First-principles data

[DFT (PBEsol)] rhombohedral TaSiC2 in No. 160: cell volume per atom = 12.2 Å^3/atom
[DFT (PBE)] orthorhombic CaSrTi2O6 in No. 38: cell volume per atom = 12.2 Å^3/atom
[DFT (PBE)] ScInN2 in R-3m, +1.2% uniaxial strain along [1-100]: computed direct band gap = 2.211 eV
[DFT-LDA] hexagonal BN in No. 187: cell volume per atom = 8.6 Å^3/atom; vs experiment: BN (F-43m): volume 5.91 Å³/atom (diffraction)
[DFT-LDA] trigonal Ge2SbGaTe5 in No. 156, P3m1 order with 30% unlike pairs: DOS within ~0.4 eV of E_F = 0.386 states/eV per atom
[r²SCAN+rVV10] trigonal Ge2In2O5 in No. 164: cell volume per atom = 13.3 Å^3/atom
[DFT (PBEsol)] CsMnCl3 in R-3m, +3% uniaxial strain along [1-100] (remark: not the ground state): computed E_g = 1.01 eV
[PBE+SOC] SrTiO3 in P4mm, at 20 GPa: cell volume per atom = 11.1 Å^3/atom; vs experiment: SrTiO3 (Pm-3m) at ambient pressure: volume 11.91 Å³/atom (diffraction)
[PET-MAD-S 1.6 (machine-learned potential)] hexagonal-diamond Ge in P63/mmc, -2.4% biaxial strain in the (0001) plane: frequency of the lowest Γ-point optical mode (negative values denote imaginary frequencies) = 62.58 cm-1
[DFT (PBEsol)] monoclinic Cu2NiSn in No. 6: DOS within ~0.2 eV of E_F = 0.445 states/eV per atom
[HSE06 hybrid DFT] tetragonal In4Ga2Sb3As3 in No. 115: computed E_g = 0.00 eV
[SevenNet-0+D3(BJ) (machine-learned potential)] Sc2NBr3 in Ibam, at 3 GPa: cell volume per atom = 19.6 Å^3/atom
[DFT (PBEsol)] ReO3-type WO3: cell volume per atom = 13.7 Å^3/atom; vs experiment: WO3 (P21/c): volume 13.24 Å³/atom (diffraction)
[r²SCAN+D3(BJ)] monoclinic Al8Te2Se3S3 in No. 8: orientationally averaged effective hole mass (harmonic average) = 0.694 m_0
[rigid-ion Morse (force field)] tetragonal CuAlO2 in No. 122: cell volume per atom = 9.3 Å^3/atom; vs experiment: CuAlO2 (R-3m): volume 10.04 Å³/atom (diffraction)
[DFT (PBE)] orthorhombic GaAlPSb in No. 25, on the lattice of GaAlAsSb: frequency of the lowest Γ-point optical mode (negative values denote imaginary frequencies) = 80.75 cm-1
[DFT-LDA] Bi5SbSeTe8, sheet, -0.75% uniaxial strain along a shortest lattice vector: valence band maximum below the vacuum level = 5.42 eV
[HSE03] MoSeTe, freestanding sheet (remark: doubtful: the step to a band edge, which was taken from another method's bands, may not hold here): valence band maximum below the vacuum level = 4.29 eV
[B3LYP] cubic Ba2ZrPbO6 in No. 225, at 5 GPa: computed E_g = 4.25 eV
[HSE03] rhombohedral LaLuIn2O6 in No. 155: computed direct band gap = 4.030 eV
[DFT-LDA] trigonal Pb2HgSeTe2 in No. 164 (remark: doubtful): DOS within ~0.2 eV of E_F = 0.130 states/eV per atom
[DFT-LDA] tetragonal ordered Ge0.8Si0.2 in No. 119: computed E_g = 0.34 eV; vs experiment: Ge0.8Si0.2 (alloy, Fd-3m): band gap 0.86 eV (single crystal)
[TPSS] K2AgVTe4 in Fddd (remark: doubtful: it includes the strain energy of another functional's geometry): formation energy from the elements = -0.55 eV per atom
[AM05] orthorhombic VSnS4 in No. 65: formation energy from the elements = -0.42 eV per atom
[MACE-MPA-0 (machine-learned potential)] trigonal AgInO2 in No. 156: cell volume per atom = 17.2 Å^3/atom; vs experiment: AgInO2 (R-3m): volume 14.63 Å³/atom (diffraction)
[HSE06 hybrid DFT] WMo2S6, sheet, +2.4% biaxial strain in its plane: computed E_g = 1.57 eV
[WC] trigonal Hf2CoCuSn2 in No. 156 (remark: doubtful): DOS within ~0.2 eV of E_F = 0.153 states/eV per atom
[r2SCAN meta-GGA] orthorhombic CrSb2 in No. 43, +3% biaxial strain in the (010) plane: net spin moment = 0.00 μB/atom; vs experiment: unstrained CrSb2 (I4/mcm): saturation moment per atom 0.4 μB (saturation moment)
[r2SCAN meta-GGA] ZrNb2N3 in Immm, +2% biaxial strain in the (001) plane: DOS within ~0.2 eV of E_F = 0.366 states/eV per atom, E_strain = 13.63 meV/atom, half-trace of the in-plane stress tensor (compression negative) = 9.544 GPa
[PW91] rhombohedral Ru2CoPdSi8 in No. 160: DOS within ~0.4 eV of E_F = 0.365 states/eV per atom
[rev-vdW-DF2] monoclinic PbCdS2 in No. 8, at 1.5 GPa: computed E_g = 0.00 eV
[PBE+D3(BJ)] monoclinic ordered WSe1.25Te0.75 in No. 8 (remark: doubtful: the k-points may have missed a band edge, or a crossing of bands): computed E_g = 0.78 eV